Computed values

With DFT-r2SCAN, we obtain for Y7Ru6Sn23 [P-3m1] a volume of 23.2 Å³/atom.

With r2SCAN+U, we obtain for Rb3PuO4(OH)2·3H2O [C2/c] a volume of 12.4 Å³/atom.

Calculations on the calcium actinium ruthenium oxide Ca2AcRuO6 [Pc] with DFT-r2SCAN yield a volume of 13.6 Å³/atom.

With DFT-r2SCAN, we obtain for the hafnium cobalt silicide HfCo3Si2 [P6/mmm] a volume of 12.4 Å³/atom.

With DFT-r2SCAN, we obtain for the Pd-Pt-Zn compound Pd3Pt2Zn2 [C2/m] a volume of 14.6 Å³/atom.

With r2SCAN+U+rVV10, we obtain for the copper molybdenum chloride Cu5MoCl12 [C2/m] a volume of 21.2 Å³/atom.

With DFT-r2SCAN, we obtain for the potassium strontium tantalum oxide KSr2TaO5 [Immm] a volume of 15.8 Å³/atom.

With r2SCAN+U, we obtain for K2Co(SO4)2·6H2O [P21/c] a volume of 10.5 Å³/atom. Measurements on it find a volume of 10.63 Å³/atom (diffraction).

Calculations on the Ba-Mg-Ag compound Ba4Mg3Ag2 [C2/m] with DFT-r2SCAN yield a volume of 37.9 Å³/atom.

With DFT-r2SCAN, we obtain for Gd2Cu2O2TeS [P4mm] a volume of 17.2 Å³/atom.

Calculations on the niobium cobalt germanide NbCoGe [Pnma] with DFT-r2SCAN yield a volume of 14.0 Å³/atom.

Calculations on C13H9I4N [P-1] with r2SCAN+rVV10 yield a volume of 14.6 Å³/atom.

Calculations on the cesium beryllium chromium telluride CsBeCrTe3 [Cmcm] with r2SCAN+rVV10 yield a volume of 30.2 Å³/atom.

Calculations on Tl3Mg2SbTe6 [C2/m] with r2SCAN+rVV10 yield a volume of 30.4 Å³/atom.

With r2SCAN+rVV10, we obtain for LaTbNBr3 [C2/m] a volume of 27.4 Å³/atom.

Calculations on the scandium manganese carbide Sc2MnC3 [Pbam] with DFT-r2SCAN yield a volume of 11.2 Å³/atom.

With DFT-r2SCAN, we obtain for NbCoRu [P63/mmc] a volume of 13.7 Å³/atom.

With DFT-r2SCAN, we obtain for the barium rhodium hydride Ba3Rh2H12 [P-3m1] a volume of 13.5 Å³/atom.

With DFT-r2SCAN, we obtain for the neodymium osmium oxide NdOsO4 [Pna2_1] a volume of 12.9 Å³/atom. Experimentally, it has a volume of 12.82 Å³/atom (diffraction).

With r2SCAN+rVV10, we obtain for the thallium gallium chloride TlGa2Cl8 [C2/m] a volume of 27.9 Å³/atom.

With DFT-r2SCAN, we obtain for silica (SiO2) [P2/c] a volume of 18.9 Å³/atom. Measurements on SiO2 (P3121) find a volume of 12.58 Å³/atom (diffraction).

With r2SCAN+rVV10, we obtain for the sodium protactinium neptunium selenide Na2PaNp2Se6 [C2/m] a volume of 28.7 Å³/atom.

With DFT-r2SCAN, we obtain for the holmium chromium boride Ho3CrB7 [Cmcm] a volume of 11.4 Å³/atom. Experiment gives Ho3CrB7 (Cmcm) a volume of 11.37 Å³/atom (diffraction).

With DFT-r2SCAN, we obtain for the Ba-Mg-Ga compound BaMg4Ga2 [Cmmm] a volume of 24.9 Å³/atom.